First-principles data

IrZrTe (P4/nmm, no. 129)
functional: r2SCAN+rVV10
density: 10.63 g/cm3
cohesion energy: 6.12 eV atom⁻¹
density of states at the Fermi level: 0.354 per eV per atom

W<sub>2</sub>Ti<sub>3</sub>O<sub>11</sub>Cl<sub>2</sub> (P2<sub>1</sub>, no. 4)
functional: r2SCAN+rVV10
net spin moment: 0.00 μB per atom

RhThGe (I4<sub>1</sub>md, no. 109)
functional: r2SCAN meta-GGA
calculated band-gap energy: 0.00 eV

β-pyrochlore Os<sub>2</sub>CsO<sub>6</sub>
functional: DFT (PBE)
density: 7.53 g/cm3
energy above the lowest-energy combination of other phases: -58 meV/atom
cohesion energy: 5.27 eV atom⁻¹
density of states at the Fermi level: 0.31 per eV per atom

ZnKSb (P6<sub>3</sub>/mmc, no. 194)
functional: r2SCAN meta-GGA
atomic volume: 31.2 A^3/atom
lab value: volume 31.24 Å³/atom (diffraction)

Ti<sub>2</sub>Ba<sub>4</sub>O<sub>5</sub>Cl<sub>4</sub> (P4/mmm, no. 123)
functional: r2SCAN+U
atomic volume: 19.8 A^3/atom

Sr2BC2N2(CN) (Cm)
functional: r2SCAN meta-GGA
calculated band-gap energy: 1.63 eV

CoMn<sub>2</sub>O<sub>6</sub>H (P2<sub>1</sub>, no. 4)
functional: r2SCAN+rVV10
shear modulus G: 150 GPa
elastic modulus: 370 GPa

AlScSr<sub>3</sub>P<sub>4</sub> (C2, no. 5)
functional: HSE06 hybrid DFT
calculated band-gap energy: 2.25 eV

AlKF<sub>4</sub> (P4/mmm, no. 123)
functional: PET-OMat, harmonic (on a structure that the potential relaxed and DFT didn't)
lowest Γ-point optical phonon frequency from a machine-learned potential (negative if imaginary): -89 cm-1
maximum phonon frequency at Γ from a machine-learned interatomic potential (no NAC): 699 cm-1
minimum phonon frequency over cell-doubling q-points with a machine-learned interatomic potential (negative values denote imaginary frequencies): -95 cm-1
most negative phonon frequency (MLIP, 0 if no imaginary modes): -95 cm-1
maximum phonon frequency (machine-learning potential): 748 cm-1

Ti<sub>2</sub>BeO<sub>4</sub> (F-43m, no. 216)
functional: DFT (PBE)
net spin moment: 0.00 μB per atom

Cr<sub>2</sub>S<sub>3</sub> (Pnma, no. 62)
functional: r2SCAN+rVV10
density: 3.75 g/cm3
cohesion energy: 4.35 eV atom⁻¹
lab value: Cr2S3 (hexagonal): density 3.8 g/cm³ (298 K); Cr2S3 (phase not stated): cohesive energy 4.05 eV per atom (heats of formation)

AlLiS<sub>2</sub> (R-3m, no. 166)
functional: r2SCAN meta-GGA
E<sub>form</sub>: -1.40 eV atom⁻¹

Na<sub>3</sub>Sb<sub>7</sub> (P6<sub>3</sub>mc, no. 186), spin polarization neglected
functional: r2SCAN meta-GGA
calculated band-gap energy: 1.30 eV

Mn<sub>6</sub>As<sub>2</sub>Se<sub>3</sub> (R3m, no. 160)
functional: r2SCAN+rVV10
atomic volume: 20.6 A^3/atom

Pt2SBr2 (I-4m2), no spin
functional: DFT (PBE)
atomic volume: 26.5 A^3/atom